Within DFT-PBEsol, Cd2SSeTe2Zn2 (space group Amm2) (biaxially strained by -1.6% in the (001) plane) is found to have a longest S bond length in the first coordination shell of 2.543 Å and an out-of-plane strain normal to (001) of 2.030 %.
diarsenic trisulfide (space group P$\bar{1}$) was studied in HSE06+D3, where its volume equals 26 Å³ per atom. Experimentally, As2S3 (P-1) has a volume of 24.42 Å³/atom (diffraction).